DFT results

Experiment gives VCoSi (Pnma) a = 5.941 Å (powder, Guinier X-ray diffraction, on the paper's own axes). Within r²SCAN, VCoSi (Pnma) (+2% biaxial strain in the (010) plane) is found to have a lattice constant a of 6.050 Å, a b-axis length of 3.440 Å, a cell parameter along the c axis of 6.907 Å, a crystallographic density D<sub>x</sub> of 6.375 g cm⁻³, an avg. NN distance r<sub>NN</sub> of 2.320 Å and a shortest center-to-vertex distance in the Si coordination polyhedron of 2.226 Å.

Within r²SCAN, Cu3In2 (P-3m1) is found to have a lattice constant a of 4.232 Å, a cell parameter along the c axis of 5.369 Å, a crystallographic density D<sub>x</sub> of 8.379 g cm⁻³, an avg. NN distance r<sub>NN</sub> of 2.564 Å and a minimum pair distance r<sub>min</sub> around Cu sites of 2.552 Å.

As measured, WSBr4 (P21/c) has a density of 5.06 g/cm³ (single crystal, X-ray density, X-ray diffraction). Within HSE06+D3, WSBr<sub>4</sub> (P-1) is found to have a lattice constant a of 6.602 Å, a b-axis length of 7.739 Å, a cell parameter along the c axis of 8.624 Å, a crystallographic density D<sub>x</sub> of 4.464 g cm⁻³, an avg. NN distance r<sub>NN</sub> of 2.317 Å and a shortest center-to-vertex distance in the Br coordination polyhedron of 2.431 Å.

NiPdZn<sub>10</sub> (Imm2) was studied in r²SCAN, where its lattice constant a equals 8.143 Å, its b-axis length equals 8.517 Å, its cell parameter along the c axis equals 4.668 Å, its crystallographic density D<sub>x</sub> equals 8.401 g cm⁻³, its avg. NN distance r<sub>NN</sub> equals 2.599 Å and its shortest center-to-vertex distance in the Zn coordination polyhedron equals 2.588 Å.

In the lab, Co3Si (P63/mmc) shows a = 4.98, c = 4.07 Å (powder). Co<sub>3</sub>Si (P6<sub>3</sub>/mmc) was studied in r²SCAN, where its lattice constant a equals 4.892 Å, its cell parameter along the c axis equals 3.909 Å, its crystallographic density D<sub>x</sub> equals 8.399 g cm⁻³, its avg. NN distance r<sub>NN</sub> equals 2.411 Å, its shortest center-to-vertex distance in the Si coordination polyhedron equals 2.412 Å and its d<sub>max</sub> from Si to its first coordination shell equals 2.446 Å.

Within PBEsol, VFeRhPt (Pmmm) (remark: doubtful) is found to have a lattice constant a of 3.686 Å, a b-axis length of 3.741 Å, a cell parameter along the c axis of 3.809 Å, a crystallographic density D<sub>x</sub> of 12.80 g cm⁻³, an avg. NN distance r<sub>NN</sub> of 2.626 Å and a shortest center-to-vertex distance in the V coordination polyhedron of 2.626 Å.

La6GeTe3S2 (C2/m) (+2.4% uniaxial strain along [010]) was studied in r²SCAN, where its lattice constant a equals 7.529 Å, its b-axis length equals 13.42 Å, its cell parameter along the c axis equals 7.814 Å, its crystallographic density D<sub>x</sub> equals 6.032 g cm⁻³, its avg. NN distance r<sub>NN</sub> equals 3.064 Å and its shortest center-to-vertex distance in the La coordination polyhedron equals 2.989 Å.

In the lab, Cu2HgGeS4 (Pmn21) shows a = 7.688, b = 6.556, c = 6.314 Å (X-ray powder diffraction, on the paper's own axes). In the lab, Cu2HgGeS4 (high-temperature orthorhombic, Pmn21) at ambient pressure shows a density of 5.5185 g/cm³ (calculated from X-ray cell). Within HSE06, wurtzite-stannite Cu<sub>2</sub>HgGeS<sub>4</sub> (pressurized to 12 GPa) is found to have a lattice constant a of 7.438 Å, a b-axis length of 6.254 Å, a cell parameter along the c axis of 6.122 Å, a crystallographic density D<sub>x</sub> of 6.164 g cm⁻³, an avg. NN distance r<sub>NN</sub> of 2.216 Å and a shortest center-to-vertex distance in the Ge coordination polyhedron of 2.171 Å.